Calculated properties

DFT-r2SCAN predicts that LiNbSe3 [C2/c] has a volume of 22.2 A^3/atom.
PBE+U gives Gd2LaAu4Al4 [Immm] a volume of 22.1 A^3/atom.
DFT-PBEsol gives nickel monoaluminide (NiAl) [P213] a volume of 12.0 A^3/atom. In the lab, NiAl (Pm-3m) shows a volume of 11.96 Å³/atom (diffraction).
MACE-MPA-0 (machine-learned potential) gives PdNi3 [C2/m] (+0.8% uniaxial deformation along [001]) a volume of 12.1 A^3/atom.
DFT-PBEsol predicts that ZrSi3O8 [C2/m] has a volume of 9.0 A^3/atom.
DFT-PBE predicts that PbCl2-type barium chloride has a volume of 30.4 A^3/atom. When it is measured, the volume is 29.24 Å³/atom (diffraction).
rigid-ion Morse (force field) predicts that MgZnSiO4 [C2/m] (-3% uniaxial deformation along [010]) has a volume of 10.5 A^3/atom.
AM05 predicts that In3Al2BAs6 [Cm] has a volume of 24.1 A^3/atom.
PET-OMat-S (machine-learned potential) predicts that BaCd2S3 [Cmmm] (under an applied pressure of 4 GPa) has a volume of 25.9 A^3/atom.
DFT-r2SCAN gives TiCu [P-6m2] (under an applied pressure of 1.5 GPa) a volume of 14.0 A^3/atom. Measurements on TiCu (P4/mmm) at ambient pressure find a volume of 14.08 Å³/atom (diffraction).
DFT-PBE predicts that ScBa2NbO6 [P4/mmm] (+1.5% biaxial strain parallel to (001)) has a volume of 14.6 A^3/atom.
PET-OMat-S (machine-learned potential) gives InNiO3 [P4mm] (remark: not the ground state) a volume of 12.1 A^3/atom.
DFT-PBE predicts that WNbVSi6 [P2] has a volume of 13.7 A^3/atom.
PET-OMat-S (machine-learned potential) predicts that AuCu6 [R-3m] has a volume of 13.0 A^3/atom.
DFT-PBEsol predicts that KCuCrN2 [P-4m2] has a volume of 14.9 A^3/atom.
DFT-PBEsol predicts that Hf2ZrNbO8 [Amm2] (+0.75% uniaxial strain along [100]) has a volume of 10.8 A^3/atom.